Computed values

* chalcopyrite MgSiAs₂: DFT-r2SCAN formation enthalpy -0.42 eV per atom
* monoclinic V₅Se₈ (C2/m): r2SCAN+rVV10 formation enthalpy -0.99 eV per atom
* tetragonal TaGa (P4/mmm): DFT-r2SCAN formation enthalpy -0.15 eV per atom
* tetragonal ordered Cd₀.₅Zn₀.₅GeP₂ (I4̄): DFT-r2SCAN formation enthalpy -0.22 eV per atom
* LaMoN3 (C2/c): DFT-r2SCAN formation enthalpy -1.10 eV per atom
* tetragonal CuN₃ (I4₁/amd): r2SCAN+rVV10 formation enthalpy 0.56 eV per atom [observed: formation enthalpy = 281 kJ/mol]
* orthorhombic Lu₃BC₃ (Cmcm): r2SCAN+rVV10 formation enthalpy -0.67 eV per atom
* alpha-Ta₅Si₃ (I4/mcm): DFT-r2SCAN formation enthalpy -0.62 eV per atom [observed: formation enthalpy = -334.9 kJ/mol, or -0.4339 eV/atom]
* MnNi2 (Cmmm): DFT-r2SCAN formation enthalpy -0.19 eV per atom
* rhombohedral Y₅Hf₃N₈ (R3̄m): DFT-r2SCAN formation enthalpy -1.97 eV per atom
* BiTe (P-3m1): DFT (LDA) formation enthalpy -0.18 eV per atom [observed: formation enthalpy = -34 kJ/mol (298 K, EMF of concentration cells)]
* hexagonal ZrNiAl (P6̄2m): DFT-r2SCAN formation enthalpy -0.68 eV per atom
* Zr₃AlC₂ MAX phase (P6₃/mmc): DFT-r2SCAN formation enthalpy -0.85 eV per atom
* Ca2MgNi16 (R3m): DFT-r2SCAN formation enthalpy -0.06 eV per atom
* cubic ordered Ge₀.₁₂₅Si₀.₈₇₅ (P4̄3m): DFT-r2SCAN formation enthalpy 0.00 eV per atom
* tetragonal La₂Ni₄ZnGe₃ (P4̄m2): DFT-r2SCAN formation enthalpy -0.64 eV per atom
* monoclinic MgZr₄O₉ (C2/m): DFT-r2SCAN formation enthalpy -3.57 eV per atom
* triclinic LiSiSe₂ (P1̄): DFT-r2SCAN formation enthalpy -0.86 eV per atom
* C54 TiGe₂: DFT-r2SCAN formation enthalpy -0.40 eV per atom
* monoclinic Sn(SeO₃)₂ (P2₁/c): r2SCAN+rVV10 formation enthalpy -1.19 eV per atom
* monoclinic BiScO₃ (C2/c): DFT-r2SCAN formation enthalpy -2.54 eV per atom
* cubic LiMg₂Ga (Fm3̄m): DFT-r2SCAN formation enthalpy -0.20 eV per atom
* cubic Ti₃TlC (Pm3̄m): DFT-r2SCAN formation enthalpy -0.53 eV per atom
* tetragonal BaCdPF (P4/nmm): r2SCAN+rVV10 formation enthalpy -2.07 eV per atom